Calculated properties

| compound | space group | system | method | remark | result | observed |
|---|---|---|---|---|---|---|
| GeBiSbTe4 | - | sheet, +1% biaxial strain in its plane | GLLB-SC | doubtful: the k-points may have missed a band edge, or a crossing of bands | theoretical band gap 0.59 eV | - |
| scandium tantalate | #4 | - | DFT (LDA) | doubtful: it includes the strain energy of another functional's geometry | ΔH$_{f}$ -3.69 eV/atom | - |
| CK$_{6}$O | #187 | - | DFT (PBEsol) | - | density of states within about 0.2 eV of the Fermi energy 0.528 states/eV per atom | - |
| AlCMn$_{3}$ | #221 | -2.4% [110] uniaxial strain, lateral dimensions fixed | DFT (PBE) | - | total magnetic moment per atom 0.76 μB/atom | unstrained AlCMn3 (Pm-3m): saturation moment per atom = 0.756 μB |
| AsFeSY | #129 | - | DFT (PBE) | - | total magnetic moment per atom 0.47 μB/atom | - |
| BBiSc$_{3}$ | #221 | - | DFT (PBEsol) | - | atomic volume 19.9 Å3/atom | - |
| scandium monotelluride | #194 | -1.5% uniaxial deformation along [11-20] | DFT (r2SCAN) | - | atomic volume 25.4 Å3/atom | unstrained ScTe (P63/mmc): volume = 24.71 Å³/atom (293 K, diffraction) |
| Sn2CGe | P-4m2 | - | DFT (r2SCAN) | - | atomic volume 21.9 Å3/atom | - |